- Cu2Al2STe3 (C2): GGA-PBEsol (remark: doubtful) static dielectric constant κ 11.4
- Sc2PBi (11-20) (R-3m), thickness t = 9.5 Å: r²SCAN mean nearest-neighbor separation 2.708 Å, slab thickness between the outermost nuclei 8.649 Å, shortest interatomic distance d_min 2.595 Å
- MgLaPt (100) (P4/nmm), thickness t = 8.4 Å: HSE E_vac − EF 3.10 eV
- Sr3Mg9Zn2 (Immm), neutral Mg-on-Zn antisite defect (Mg_Zn), calculated in a cell of 42 atoms: AM05 electronic DOS in a window of about ±0.4 eV centered on the Fermi energy 0.606 states/eV per atom
- Ti2CSn (C2/m): PET-MAD-S 1.6 (machine-learned potential) K0 115 GPa [lab value: Ti2CSn (211 MAX phase, hexagonal, P63/mmc): bulk modulus 152 GPa (powder, 300 K, high-pressure synchrotron XRD in DAC)]
- CaI2 (R-3m): HSEsol calculated band gap 4.60 eV [lab value: CaI2 (P-3m1): band gap 6.0 eV]
- RbAuSeS2 (C2/c): WC calculated lowest direct bandgap 1.720 eV
- TaWS2Se2 (Cm): r2SCAN+D3(BJ) cell parameter a 12.64 Å, unit-cell parameter b 3.315 Å, cell length c 5.754 Å, ρ 8.180 g/cm^3, mean nearest-neighbor separation 2.461 Å, β (conventional cell) 98.84 deg
- Mg2AgInSe4 (Cm), Pb substituting for Ag, 1 in 4: r²SCAN energy of substitution 0.80 eV
- TaSnS3Se (P3m1), neutral S vacancy (site 1 of 3), 24-atom cell: r2SCAN+D3(BJ) electronic DOS in a window of about ±0.4 eV centered on the Fermi energy 0.229 states/eV per atom
- RhNiP (10-10) (P-62m), thickness t = 20.4 Å: HSE03 E_vac − EF 4.95 eV
- Mg2Tl (10-10) (P-62m), thickness t = 14.1 Å: HSEsol calculated band gap 0.00 eV
- ordered In0.75Ga0.25As (P-4m2), Ge substitutional on In (Ge_In) (site 3 of 3), on 1 of 12 sublattice sites: HSE (remark: doubtful) energy of substitution 1.38 eV
- AgCuCdGeSe4 (I-4), Au substitutional on Cd (Au_Cd), on 1 of 4 sublattice sites: PET-MAD-S 1.6 (machine-learned potential) energy of substitution 1.71 eV
- SrCaRhGa (R3m), (11-20) surface, 4.3 Å film: GGA-PBEsol (remark: doubtful) electronic DOS in a window of about ±0.2 eV centered on the Fermi energy 0.538 states/eV per atom
- La3Pd2Si2N3 (I4/mmm): r2SCAN+SOC electronic DOS in a window of about ±0.4 eV centered on the Fermi energy 0.326 states/eV per atom
- MgIn2O4 (Imma), Ag substitutional on Mg (Ag_Mg), on 1 of 4 sublattice sites: r²SCAN total spin moment per cell 1 μB, maximum local spin moment 0.466 μB
- MoN (P3m1), Ge substitutional on Mo (Ge_Mo), on 1 of 18 sublattice sites: HSE energy of substitution 2.29 eV
- CdZnSe2 (C2), neutral Zn vacancy (site 1 of 3), 36-atom cell: GGA-PBEsol (remark: doubtful) total spin moment per cell 0.208 μB, maximum local spin moment 0.026 μB
- Ba2ZnSb2 (Cmc21): HSE calculated band gap 0.82 eV
- Mg3Au2Ag2 (0001) (R-3m), thickness t = 6.7 Å: r2SCAN+SOC electronic DOS in a window of about ±0.2 eV centered on the Fermi energy 0.314 states/eV per atom
- Mg2Ga2S2Se3 (P-3m1): r2SCAN+D3(BJ) average volume per atom 21.9 Å³ per atom
- CoNi2 (001) (Immm), thickness t = 11.0 Å: HSE calculated band gap 0.00 eV
- Ta12Ag2Ir13 (Fmm2), dopant pair: middle: r²SCAN (remark: doubtful: the cells may differ in a second way, such as a distortion that only some of them made, so their differences needn't come from the stated change) energy of the pair relative to the two isolated defects -0.046 eV
- Zr5ScNbRh5 (P1), near configuration: HSEsol (remark: doubtful: it includes the strain energy of another functional's geometry) energy of the pair relative to the two isolated defects -0.124 eV
- Mg2Ru2P (C2/m): GGA-PBEsol electronic DOS in a window of about ±0.4 eV centered on the Fermi energy 0.372 states/eV per atom
- Fe7Si (I4/mmm), (100) surface, 3.9 Å film: GGA-PBEsol specific surface energy 2.72 J/m^2
- Mg2GeSiO6 (P21/c), (010) surface, 5.0 Å film: HISS EA 2.44 eV
- MgY2Al (P4/mmm), neutral Al vacancy (V_Al), calculated in a cell of 32 atoms: r²SCAN average outward displacement of the defect's nearest neighbors -0.010 Å, max. displacement of host atoms 0.055 Å
- In4Ga2As3Sb3 (Pm), neutral Sb vacancy (V_Sb) (next to 2 Ga and 2 In), calculated in a cell of 24 atoms: r²SCAN electronic DOS in a window of about ±0.4 eV centered on the Fermi energy 0.181 states/eV per atom
- Y2H2ClI3 (P3m1), Br substituting for Cl, 1 in 4: HSE06+D3(BJ) calculated maximum gap around the Fermi energy 3.840 eV, calculated occupied-unoccupied gap 3.840 eV
- MnFe7Pd6Ni2 (C2): GGA-PBEsol mean Mn–neighbor distance (12 nearest neighbors) 2.627 Å, mean Fe–neighbor distance (12 nearest neighbors) 2.619 Å